First-principles data

## GaAlSSe2 (P1)
PET-OMat-S (machine-learned potential) results
bulk modulus: 27 GPa

## MgAg2Cl2Br2 (Cmmm)
SevenNet-0+D3(BJ) (machine-learned potential) results
bulk modulus: 31 GPa

## Cs2AgAuSe2 (P-6m2)
vdW-DF3-opt1 results
bulk modulus: 35 GPa

## ordered CuS0.5Te0.5 (I-42d)
DFT-r2SCAN results
bulk modulus: 76 GPa

## Ga6CoCa (P4/mmm)
MACE-MPA-0 (machine-learned potential) results
bulk modulus: 62 GPa

## ScPd6Sn2 (P-62m)
DFT-PBEsol results
bulk modulus: 150 GPa

## Ni2CuAl4 (R-3m)
MACE-MPA-0 (machine-learned potential) results
bulk modulus: 89 GPa

## Ag7Cu (R-3m)
MEAM (force field) results
bulk modulus: 114 GPa

## BaLuP2O8 (P-3m1)
MACE-MPA-0 (machine-learned potential) results
bulk modulus: 64 GPa

## AlPtCoTi (Pmma)
EAM (force field) results
bulk modulus: 165 GPa

## Ga2NiLu3Ge3 (P-62m)
PET-OMat-S (machine-learned potential) results
bulk modulus: 76 GPa

## InMnHf2 (P4/mmm)
AM05 results
bulk modulus: 127 GPa

## ordered CaS0.25Se0.75 (R-3m)
DFT-r2SCAN results
bulk modulus: 54 GPa

## SnZnAl2N4 (Pm), on the lattice of Sc2ZnSnN4
PET-OMAD-S (machine-learned potential) results
bulk modulus: 84 GPa

## Ba2Zn2Se3S (P1)
PET-OMat-S+D3(BJ) (machine-learned potential) results
bulk modulus: 26 GPa

## Sn2CdMgCs4 (C2/m)
DFT-PBEsol results
bulk modulus: 12 GPa

## Al4NiCoRu2 (P4mm)
DFT-r2SCAN results
bulk modulus: 200 GPa

## Sn2Cd2MgS5 (R-3m)
DFT-r2SCAN results
bulk modulus: 71 GPa

## Tl3La4 (R-3)
DFT-PBEsol results
bulk modulus: 48 GPa

## Co2Pt5Zr (I4/mmm)
DFT-r2SCAN results
bulk modulus: 226 GPa

## Rh3TaB (Pm-3m), on the lattice of HfRh3B
DFT-PBEsol results
bulk modulus: 246 GPa

## SrLu2HfO6 (R-3)
DFT-HSE06 results
bulk modulus: 122 GPa

## KBa2O6Cl (R-3m)
DFT-PBEsol results
bulk modulus: 93 GPa

## Mg2ZnHgTe4 (Amm2)
PET-MAD-S 1.6 (machine-learned potential) results
bulk modulus: 39 GPa

## AgRuTaO6 (P312)
MACE-MPA-0 (machine-learned potential) results
bulk modulus: 68 GPa

## Ba2NaRbP2 (P-4m2)
DFT-r2SCAN results
bulk modulus: 27 GPa

## Cu3V (P63/mmc)
DFT-PBEsol results
remark: not the ground state
bulk modulus: 164 GPa

## TiCsI3 (P63/mmc)
MACE-MPA-0 (machine-learned potential) results
bulk modulus: 15 GPa

## CdO (Fm-3m)
r2SCAN+rVV10 results
bulk modulus: 155 GPa
measured: bulk modulus 150 GPa (powder, high-pressure X-ray diffraction)

## BeRbP (P63/mmc)
MACE-MPA-0 (machine-learned potential) results
bulk modulus: 44 GPa

## PtLa4SeS2 (Imma), Imma order with 62% unlike pairs
DFT-PBEsol results
bulk modulus: 80 GPa

## Sn2MgPb2S5 (R-3m)
PET-OMAD-S (machine-learned potential) results
bulk modulus: 59 GPa